Simulation summary

WMoAl10 [P312], [11-20], [1-100] shear strain component = +4.5% by DFT-PBE (remark: doubtful) -> strain energy Es 8.172 meV/atom
Zn8SSe4Te3 [P3m1] by DFT (LDA) -> calculated min. direct gap 0.278 eV
RbLiTa2O6 [Amm2], -3% biaxial strain parallel to (001) by HSE06@PBE -> calculated min. direct gap 5.078 eV
Al4PAsSb2 [R3m] by PBE+D3(BJ) -> directionally averaged hole effective mass (harmonic mean) 0.248 mₑ
AuFe [R-3m] by DFT-PBE -> atomic volume 15 Å³ per atom
In3Ga3As5Sb [Cm], +1.5% [010] uniaxial strain by GFN1-xTB (tight binding) -> strain energy Es 0.839 meV/atom, uniaxial stress (tension positive) 0.664 GPa
ScN [P63mc], using the GaN cell parameters by DFT-PBE (remark: without LO-TO splitting) -> ω_max(Γ) 713 cm^-1; vs experimental value: ScN (Fm-3m): highest zone-centre phonon 340.7 cm⁻¹ (film, spectroscopic ellipsometry)
Ru3Rh [Pm-3m], +3% biaxial strain parallel to (110) by PET-MAD-S 1.6 (machine-learned potential) -> atomic volume 14 Å³ per atom
Nb3MoN4 [Pmm2], +4.5% [010] uniaxial strain by PET-OMat-S (machine-learned potential) -> strain energy Es 36.12 meV/atom, uniaxial stress (tension positive) 23.67 GPa
TaMoN2 [P-6m2] by DFT-PBEsol (remark: without LO-TO splitting) -> ω_max(Γ) 586 cm^-1
TaWSe4 [P-6m2] by DFT (LDA) -> atomic volume 20 Å³ per atom
Cd2Au [I4/mcm] by DFT-r2SCAN -> average DOS within approximately ±0.2 eV of the Fermi level 0.348 states/eV per atom
MoSe2, sheet, -1% biaxial strain in its plane by HSE06@PBE -> calculated min. direct gap 2.057 eV
HfSiC2 [P63mc], at p = 10 GPa by DFT-PBEsol (remark: doubtful) -> static εr 19
TiSi3O8 [C2] by DFT-PBEsol (remark: doubtful) -> effective mass of electrons 5.99 mₑ
Ca3AsPO7 [I4mm] by BLYP -> average DOS within approximately ±0.4 eV of the Fermi level 0.101 states/eV per atom
In3Ag5S4 [Cm] by DFT-PBEsol -> shortest center-to-vertex distance in the S coordination polyhedron 2.343 Å, maximum first-shell S–neighbour separation r_max 2.790 Å
HfSnSe2S2, sheet, uniaxial strain εyy = +0.8%, y in-plane and ⊥ shortest lattice vector by DFT-PBE (remark: doubtful) -> WF 6.0 eV
Fe2Pt3Ni3 [Pmmm] by MACE-MPA-0 (machine-learned potential) -> lowest ω_opt(Γ) (< 0 if imaginary) 94.59 cm^-1
Cs2RbAsBr6 [Fm-3m], +1% biaxial strain parallel to (001) by PET-OMat-S (machine-learned potential) -> atomic volume 43 Å³ per atom
La5CoGe3 [P63/mcm] by DFT-PBE -> atomic volume 28 Å³ per atom
LaB2C2 [P4/mbm] by vdW-DF-cx -> average DOS within approximately ±0.2 eV of the Fermi level 0.198 states/eV per atom
Pb2SSe [P4/nmm] by DFT-r2SCAN (remark: doubtful: it includes the strain energy of another functional's geometry) -> formation energy per atom -0.7 eV/atom
NaLiFe2F6 [Amm2], without spin polarization by PBEsol0 -> calculated min. direct gap 5.447 eV